First-principles data

PBE+U gives Sr3Mn2O5 (space group Immm) a V/N of 15.3 Å3/atom.
Measurements on unstrained Cu (Fm-3m) find a volume of 11.50 Å³/atom (diffraction). EAM (force field) predicts that copper (Cu) (ε_[110] = +0.8%, uniaxial) has a V/N of 11.8 Å3/atom.
When NbOCl3 (P-421m) is measured, the volume is 23.43 Å³/atom (diffraction). rev-vdW-DF2 gives NbOCl3 (space group P-421m) a V/N of 22.8 Å3/atom.
When unstrained BiTe (P-3m1) is measured, the volume is 33.94 Å³/atom (diffraction). vdW-DF-cx predicts that BiTe (space group R-3m) (+0.5% biaxial strain in the (0001) plane) has a V/N of 33.1 Å3/atom.
GFN1-xTB (tight binding) predicts that SnSi4C5 (space group R3m) (-0.75% equibiaxial strain in (10-10)) has a V/N of 11.5 Å3/atom.
PET-OMat-S (machine-learned potential) gives TiCo2NiSi2 (space group Pmc2_1) a V/N of 11.9 Å3/atom.
rev-vdW-DF2 predicts that Cu2SeBr2 (space group Pmmm) (1 GPa) has a V/N of 24.9 Å3/atom.
DFT (PBE) predicts that CdZn5S6 (space group Cm) (+1.6% equibiaxial strain in (100)) has a V/N of 21.5 Å3/atom.
DFT-LDA predicts that Hf2GaAl (space group Cmmm) (+1% equibiaxial strain in (010)) has a V/N of 17.7 Å3/atom.
In experiments on InN (P63mc), the volume is 15.39 Å³/atom (diffraction). PET-OMat-S (machine-learned potential) predicts that indium nitride (InN) has a V/N of 16.1 Å3/atom.
In experiments on Sn (I41/amd), the volume is 27.05 Å³/atom (diffraction). r2SCAN meta-GGA predicts that bcc Sn (space group Im-3m) has a V/N of 27.0 Å3/atom.
MACE-MPA-0 (machine-learned potential) gives CoHfO3 (space group R3c) a V/N of 11.9 Å3/atom.
DFT (PBEsol) predicts that InAlPSb (space group Pmm2) (1 GPa) has a V/N of 21.3 Å3/atom.
DFT (PBEsol) predicts that CaBi2Pb (space group P4/mmm) has a V/N of 29.5 Å3/atom.
DFT (PBE) gives Sr2HfTiO6 (space group P4/mmm) (-1.5% biaxial strain in the (001) plane) a V/N of 12.9 Å3/atom.
MACE-MPA-0 (machine-learned potential) predicts that InGa4BN6 (space group P3m1) has a V/N of 11.3 Å3/atom.